DFT results

formula	space group	method	volume [Å³ per atom]	observed
ThOSe	P4/nmm	RPBE	19.7	volume 19.10 Å³/atom (diffraction)
calcium zinc oxysulfide (CaZnOS)	#186	r2SCAN+D3	17.0	-
gamma-tin nitride	-	PBE	13.6	-
indium nitride (InN)	-	r2SCAN+D3	15.4	volume 15.39 Å³/atom (diffraction)